DFT results

A15 SnV$_{3}$
functional: r2SCAN+D3
formation enthalpy: -0.15 eV atom⁻¹
experiment: formation enthalpy = -66.9 kJ/mol (cubic, 298 K)

Cl$_{4}$Cs$_{2}$Cu [Pnma]
functional: vdW-DF2
formation enthalpy: -1.67 eV atom⁻¹

alpha-Bi2O3 [P21/c]
functional: rVV10
formation enthalpy: -1.37 eV atom⁻¹
experiment: formation enthalpy = -573.9 kJ/mol

rocksalt MnO
functional: r2SCANh
remark: without LO-TO splitting
highest-frequency Γ mode without LO–TO splitting: 255 cm-1
experiment: highest zone-centre phonon = 292 cm⁻¹ (antiferromagnetic, rhombohedrally distorted rocksalt, single crystal, 5 K, far-infrared reflectivity)

bismuthinite (Bi$_{2}$S$_{3}$) [Pnma]
functional: HSE
remark: the highest polar mode's
zone-center TO phonon frequency: 314 cm-1

CeNiC2 [Amm2]
functional: B3LYP
lattice constant a: 3.950 Å
b-axis length: 4.568 Å
c lattice constant: 6.212 Å
experiment: a = 3.876, b = 4.548, c = 6.161 Å (orthorhombic CeNiC2 type, 300 K, neutron powder diffraction, on the paper's own axes)

spinel-type C$_{4}$K$_{2}$N$_{4}$Zn
functional: vdW-DF2
formation enthalpy: -0.34 eV atom⁻¹
experiment: formation enthalpy = -100 kJ/mol, or -0.09422 eV/atom (298 K)

GaKSe$_{4}$Sn [I222]
functional: GGA-PBE
calculated energy band gap: 1.69 eV
experiment: GaKSe4Sn (γ, cubic, Pa-3): band gap = 2.1 eV

Ag$_{2}$Sc [I4/mmm]
functional: r2SCANh
lattice constant a: 3.529 Å
c lattice constant: 8.926 Å
experiment: a = 3.519, c = 8.992 Å (MoSi2 type)

KO$_{3}$V [Pbcm]
functional: r²SCAN
remark: of the electrons alone, at long wavelengths
double refraction: 0.124
experiment: size of the birefringence = 0.142

FeGeH$_{6}$O$_{6}$ [P1]
functional: BLYP
volume: 8.1 Å^3/atom

cubic BaTiO3 [Pm-3m]
functional: HSE06+D3
formation enthalpy: -3.35 eV atom⁻¹
experiment: BaTiO3 (P4mm): formation enthalpy = -1659.8 kJ/mol (298 K)

CaZn$_{2}$ [Imma]
functional: revPBE
shear modulus of a randomly oriented polycrystal: 22.0 GPa
isotropic Young's modulus: 55.8 GPa
orientation-averaged Poisson's ratio: 0.266
elastic constant C$_{11}$: 90.0 GPa
elastic constant C$_{12}$: 12.6 GPa
elastic constant C$_{13}$: 30.8 GPa

Hg$_{2}$Pt [P4/mmm]
functional: vdW-DF2
lattice constant a: 5.046 Å
c lattice constant: 3.110 Å
experiment: a = 4.675, c = 2.918 Å (Hg2Pt type, tetragonal)

Pt$_{3}$Ta [P2$_{1}$/m]
functional: GGA-PBE
lattice constant a: 4.929 Å
angle between the a and c axes: 100.63 degrees

barite (BaO$_{4}$S)
functional: GGA-PBEsol
electronic part of the relative permittivity (ε$_{el}$): 2.93

CsHO [Cmc2$_{1}$]
functional: r2SCAN+rVV10
binding energy per atom relative to free atoms: 3.45 eV atom⁻¹

antifluorite K$_{2}$Se [Fm$\bar{3}$m]
functional: BLYP
formation enthalpy: -1.23 eV atom⁻¹
experiment: formation enthalpy = -372.6 kJ/mol

rock-salt LaS [Fm-3m]
functional: HSE06+D3
shear modulus of a randomly oriented polycrystal: 45.0 GPa
isotropic Young's modulus: 117 GPa
orientation-averaged Poisson's ratio: 0.299
elastic constant C$_{11}$: 244 GPa
elastic constant C$_{12}$: 23.6 GPa
elastic constant C$_{13}$: 23.6 GPa

orthorhombic Sb$_{2}$Se$_{3}$ [Pnma]
functional: PBE0
remark: without LO-TO splitting
highest-frequency Γ mode without LO–TO splitting: 246 cm-1
experiment: highest zone-centre phonon = 213.3 cm⁻¹ (orthorhombic Pbnm, single crystal, Raman spectroscopy)

tetragonal TlInTe2 [I4/mcm]
functional: PBE0
calculated energy band gap: 1.75 eV
experiment: band gap = 0.86 eV (indirect)

MnNb2O6 [Pbcn]
functional: r²SCAN
remark: in its own antiferromagnetic order
total magnetic moment per atom: 0.00 Bohr magnetons per atom

α-Cl$_{3}$CsPb
functional: HSE06+D3
incompressibility: 25 GPa
experiment: bulk modulus = 20.5 GPa (cubic perovskite, 323 K, adiabatic, from single-crystal constants, pulse ultrasonic elastic constants)

cubic CdF$_{2}$
functional: r2SCAN0
lattice constant a: 5.360 Å
experiment: a = 5.411 Å (fluorite)

paraelectric ISSb
functional: vdW-DF-cx
lattice constant a: 8.437 Å
b-axis length: 4.056 Å
c lattice constant: 10.113 Å
experiment: a = 8.52, b = 4.1, c = 10.13 Å (diffraction, on the paper's own axes)

AuHf$_{2}$ [I4/mmm]
functional: OFR2
lattice constant a: 3.210 Å
c lattice constant: 11.581 Å
experiment: a = 3.231, c = 11.606 Å (X-ray powder diffraction)

CuH [P6$_{3}$mc]
functional: BEEF-vdW
elastic constant C$_{33}$: 131 GPa
elastic constant C$_{44}$: 30.5 GPa
elastic constant C$_{66}$: 29.6 GPa

cubic perovskite F$_{3}$KMn
functional: r²SCAN
incompressibility: 70 GPa
experiment: bulk modulus = 64.89 GPa (cubic perovskite, 298 K, adiabatic, from single-crystal elastic constants, ultrasonic pulse)

Mn2Al3Si3O11(OH)3 [P21/m]
functional: RPBE
shear modulus of a randomly oriented polycrystal: 64.5 GPa
isotropic Young's modulus: 162 GPa
orientation-averaged Poisson's ratio: 0.256
elastic constant C$_{11}$: 177 GPa
elastic constant C$_{12}$: 72.3 GPa
elastic constant C$_{13}$: 67.7 GPa

hexagonal InO$_{3}$Y [P6$_{3}$cm]
functional: B3LYP
formation enthalpy: -2.82 eV atom⁻¹

Cr$_{2}$O$_{4}$Zn [Fd$\bar{3}$m]
functional: optB86b-vdW
shear modulus of a randomly oriented polycrystal: 62.3 GPa
isotropic Young's modulus: 168 GPa
orientation-averaged Poisson's ratio: 0.351
elastic constant C$_{11}$: 256 GPa
elastic constant C$_{12}$: 153 GPa
elastic constant C$_{13}$: 153 GPa

spinel FeCr2S4 [Fd-3m]
functional: AM05
m$_{spin}$(Fe): 2.69 μB
m$_{spin}$(Cr): 2.41 μB
experiment: ordered moment = 3.69 μB (for Fe, 4 K, neutron powder diffraction), ordered moment = 2.64 μB (for Cr, at 4 K, by neutron diffraction, on a powder)